When h-BN ([1-100]–[0001] shear strain: +1.5%) is calculated with r2SCAN+rVV10, the computed minimum direct energy gap is 5.176 eV. Experiment gives BN (hexagonal (h-BN), P63/mmc) a smallest direct gap of 6.4 eV (film, 300 K, photocurrent spectroscopy).
We ran HSE06 on Ca$_{2}$Cu$_{4}$SeS$_{3}$ [Cm] and found that its computed bandgap is 2.2 eV.
We ran LAK on Mg$_{3}$ZrIr$_{4}$ intermetallic [P4/mmm] and found that its average volume per atom is 16 Å^3/atom.
When K2NaIrH6 [Fm-3m] (+1.6% biaxial strain in the (110) plane) is calculated with HSE06, the computed bandgap is 3.8 eV.
When Mg$_{2}$HgZn$_{3}$O$_{6}$ (magnesium mercury zinc oxide) [P3m1] is calculated with r2SCAN+rVV10 (remark: doubtful: the gap is so narrow that the bands may be inverted), the CBM effective mass is 0.19 m₀.
We ran MACE-MPA-0 (machine-learned potential) on Ba$_{4}$N$_{2}$HCl [R-3m] and found that its average volume per atom is 27 Å^3/atom.
We ran HISS on La$_{3}$SbBiAs [C2/c] and found that its computed bandgap is 0.0 eV.
We ran r²SCAN on Ruddlesden-Popper Ba2ZrO4 [I4/mmm] (at 3 GPa) (remark: without LO-TO splitting) and found that its top zone-centre optical mode is 547 cm⁻¹.
When NbTiVSi$_{6}$ (niobium titanium vanadium silicide) [Fmm2] is calculated with PET-OMAD-S (machine-learned potential), the average volume per atom is 14 Å^3/atom.
We ran PET-OMAD-S (machine-learned potential) on HfSb2 [P4/nmm] (+4.5% shear strain between [110] and [001]) and found that its lowest zone-center optical phonon frequency (negative if imaginary) is 67.02 cm⁻¹.
We ran HSE06 on LiRhF$_{4}$ (lithium rhodium fluoride) [Cmmm] (uniaxial strain ∥ [010]: -1.2%) and found that its average volume per atom is 11 Å^3/atom.
We ran PET-OMAD-S (machine-learned potential) on Ag$_{2}$HgGeSe$_{2}$Te$_{2}$ [Fmm2] and found that its bulk modulus K is 48 GPa.